DFT results

Formula, Symmetry, Case, Method, Result, experimental value
SrCa2F6, I4/mmm, -, "a hybrid's calculation of manganese's light (HSE06 ΔSCF on r2SCAN+U's structure, scaled to measurement)", emission energy E_em of Mn²⁺ 2.404 eV, -
ordered Zr0.5Ti0.5C, R-3m, dilute Si dopant, r²SCAN, enthalpy of solution of Si substituting for C 1.74 eV; enthalpy of solution of Si substituting for C at the solubility limit 2.63 eV; ΔV per Si-for-C substitution 11.3 Å3, -
Hf3SiC (011) surface, Cmcm, -, r²SCAN, γ_surf 2.21 J/m^2, -
InS, I4/mmm, -, r²SCAN, enthalpy of formation -0.67 eV/atom, InS (Pnnm): formation enthalpy = -138.1 kJ/mol (298.15 K)
LiIrGa2, Fm-3m, (331) surface, r²SCAN, γ_surf 1.05 J/m^2, -
Sr2PdAl2 (111) surface, C2/c, -, r²SCAN, vacuum work function 2.81 eV, -
Li3Y2Rh4, P-3m1, -, r²SCAN, enthalpy of formation -0.39 eV/atom, -
MnPtO4, P2_1/c, -, r²SCAN, net magnetic moment μ 0.00 μ_B/atom, -